rhombohedral ZnBe3WN4 (R3m, No. 160) by r2SCAN meta-GGA → volume 8 Å³/atom
orthorhombic CsCu4MgCoF18 (Pmmm, No. 47) by r2SCAN+U → volume 14 Å³/atom
tetragonal CdAl2GeP4 (I-4, No. 82) by r2SCAN meta-GGA → volume 21 Å³/atom
Bi2Ti2O7 (Fd-3m) by HSE06 hybrid DFT → volume 12 Å³/atom
triclinic Ga2AlSbTe6 (P-1, No. 2) by r2SCAN+rVV10 → volume 33 Å³/atom
tetragonal MnCu2 (P4/nmm, No. 129) by r2SCAN meta-GGA → volume 12 Å³/atom
orthorhombic SrMg4O5 (Pmmn, No. 59) by r2SCAN meta-GGA → volume 11 Å³/atom
Ca3Co5Al2Si5 (I4mm) by r2SCAN meta-GGA → volume 15 Å³/atom
VSbF8 (C2/m) by r2SCAN+rVV10 → volume 12 Å³/atom
hexagonal ErMn2 (P63/mmc, No. 194) by r2SCAN meta-GGA → volume 19 Å³/atom; vs observed: volume = 17.35 Å³/atom (diffraction)
tetragonal HoTi3Sn (P4/nmm, No. 129) by r2SCAN meta-GGA → volume 21 Å³/atom
Ti3CrN (Pm-3m) by r2SCAN meta-GGA → volume 14 Å³/atom